DFT results

Within PBE, CsCl-type cobalt aluminide ((001) biaxial strain, ε = -0.5%) is found to have a volume of 11.5 Å³ per atom.
Within PBE, Y3Mn6NiC2 (space group P63/mmc) is found to have a volume of 14.0 Å³ per atom.
SiGe (space group Cm) was studied in PET-OMat-S (machine-learned potential), where its volume equals 22.0 Å³ per atom.
Pt2SSeTe2 (space group No. 6) (+2% (001) biaxial strain) was studied in rev-vdW-DF2, where its volume equals 22.4 Å³ per atom.
Within SevenNet-l3i5 (machine-learned potential), SnSi2Ge3 (space group Imm2) (-3% uniaxial strain along [010]) is found to have a volume of 23.7 Å³ per atom.
Hf<sub>3</sub>W<sub>3</sub>Sb<sub>2</sub> (space group R32) was studied in PBEsol, where its volume equals 18.2 Å³ per atom.
In the lab, Zr3Au (Pm-3n) shows a volume of 20.64 Å³/atom (diffraction). Within PBEsol, A15 Zr<sub>3</sub>Au is found to have a volume of 20.2 Å³ per atom.
Within MACE-MPA-0 (machine-learned potential), In4AlP2Sb3 (space group R3m) (+1.5% biaxial strain in the (0001) plane) is found to have a volume of 31.2 Å³ per atom.